{"compound": "Tl2MoO4", "space_group": "C2", "method": "HSE06 hybrid DFT", "computed VBM–CBM gap [eV]": 4.13}
{"compound": "CsCeCuSe3", "space_group": "Cmcm", "method": "HSE06 hybrid DFT", "computed VBM–CBM gap [eV]": 1.58}
{"compound": "Na2LiTlF6", "space_group": "R-3", "method": "r2SCAN meta-GGA", "computed VBM–CBM gap [eV]": 4.17}
{"compound": "NaScS2", "space_group": "R-3m", "method": "DFT (PBE)", "computed VBM–CBM gap [eV]": 1.71}
{"compound": "BeFe2O4", "space_group": "C2", "method": "r²SCAN+U", "computed VBM–CBM gap [eV]": 2.11}
{"compound": "simple hexagonal Ge", "method": "r2SCAN meta-GGA", "computed VBM–CBM gap [eV]": 0.00}
{"compound": "RbIF6", "space_group": "Fm-3m", "method": "HSE06 hybrid DFT", "computed VBM–CBM gap [eV]": 5.50}
{"compound": "Li2CdSnSe4", "space_group": "Pmn2_1", "method": "HSEsol", "computed VBM–CBM gap [eV]": 2.26, "measured": "Li2CdSnSe4 (Pna21): band gap 2.2 eV (powder, diffuse reflectance)"}
{"compound": "ErMg", "space_group": "Pm-3m", "method": "DFT (PBE)", "remark": "4f levels left out", "computed VBM–CBM gap [eV]": 0.00}
{"compound": "Cs3As2Cl9", "space_group": "R3m", "method": "HSE06 hybrid DFT", "computed VBM–CBM gap [eV]": 3.68}
{"compound": "elpasolite Rb2NaYF6", "space_group": "Fm-3m", "method": "HSE06 hybrid DFT", "computed VBM–CBM gap [eV]": 8.96}
{"compound": "LiRhZn2", "space_group": "Fm-3m", "method": "r2SCAN meta-GGA", "computed VBM–CBM gap [eV]": 0.00}
{"compound": "MgSnP2", "space_group": "Cmmm", "method": "r²SCANh", "computed VBM–CBM gap [eV]": 1.43}
{"compound": "Ba2NbO3N", "space_group": "Cmcm", "method": "DD-r²SCANH with spin-orbit coupling", "computed VBM–CBM gap [eV]": 1.92}
{"compound": "Pb2TeCl2", "space_group": "P-3m1", "method": "HSE06 hybrid DFT", "computed VBM–CBM gap [eV]": 1.99}
{"compound": "K2MgH4", "space_group": "I4/mmm", "method": "an optimally tuned hybrid", "computed VBM–CBM gap [eV]": 6.16}
{"compound": "Ag5BiSe4", "space_group": "P2/m", "method": "HSE06 hybrid DFT", "computed VBM–CBM gap [eV]": 0.46}
{"compound": "LuOBr", "space_group": "P4/nmm", "method": "r²SCAN+D4", "computed VBM–CBM gap [eV]": 4.84}
{"compound": "CsZnNiF6", "space_group": "Imma", "method": "r2SCAN meta-GGA", "computed VBM–CBM gap [eV]": 0.76}
{"compound": "LiV2O2F", "space_group": "I4/mmm", "method": "r²SCAN+rVV10", "computed VBM–CBM gap [eV]": 1.32}
{"compound": "RbPaSe3", "space_group": "Pm-3m", "method": "HSE06 hybrid DFT", "computed VBM–CBM gap [eV]": 1.60}
{"compound": "KCaBi", "space_group": "F-43m", "method": "HSEsol", "computed VBM–CBM gap [eV]": 1.42}
{"compound": "K2MnCl5", "space_group": "P4/mmm", "method": "r²SCAN+U+rVV10", "computed VBM–CBM gap [eV]": 1.13}
{"compound": "NaAlSe2", "space_group": "I4/mcm", "method": "HSEsol", "computed VBM–CBM gap [eV]": 3.26}